Calculated properties

Task: estimate the r²SCAN result for FeCoPd2 (Fm-3m).
Answer: magnetic moment per atom 1.4 μB per atom

Q: What does PBEsol give for Pb2TiNbO6 (P4/mmm)?
A: The electronic density of states near the Fermi level (within about 0.2 eV) is 0.250 states/eV per atom and the largest atomic spin magnetic moment is 0.000 μ_B.

Task: estimate the PBE result for Fe2Co2Ni (R3m) (ε_biax = -3% in the (0001) plane).
Answer: volume 11 Å³/atom

Q: What does PET-OMat-S (machine-learned potential) give for chalcopyrite LiGaTe2 (I-42d)?
A: The volume is 31 Å³/atom.

Task: estimate the PET-MAD-S 1.6+D3(BJ) (machine-learned potential) result for γ-CuBr (zinc-blende starting geometry).
Answer: formation energy from the elements -0.4 eV atom⁻¹
Experiment gives it a formation enthalpy of -104.6 kJ/mol (sphalerite).

Task: estimate the r2SCAN+rVV10 result for galena (PbS).
Answer: incompressibility 61 GPa
In experiments on it, the bulk modulus is 52.9 GPa.

Task: estimate the PBEsol result for CsAuBr2Cl (Cm) (ε_biax = +1% in the (100) plane).
Answer: distance from Cs to its farthest first-shell neighbor 3.930 Å and strain along the (100) plane normal -0.977 %

Q: What does MACE-MPA-0 (machine-learned potential) give for WMo2CrN4 (P3m1)?
A: The formation energy from the elements is -0.4 eV atom⁻¹.

Q: What does PBEsol give for NbP (I41md) (-1% uniaxial deformation along [001])?
A: The energy relative to the unstrained structure is 1.230 meV per atom and the uniaxial stress (tension positive) is -2.436 GPa.

Q: What does r²SCAN give for Mo2Ru2CN3 (P3m1)?
A: The a is 2.905 Å, the lattice parameter c is 11.40 Å, the crystallographic density D_x is 8.932 g/cm^3 and the average nearest-neighbour interatomic distance is 2.044 Å.

Task: estimate the PET-OMat-S (machine-learned potential) result for La2Al3Sn (Pmm2).
Answer: volume 26 Å³/atom

Q: What does PBEsol give for ZrPtSi (P42/mmc)?
A: The calculated E_gap is 0.0 eV.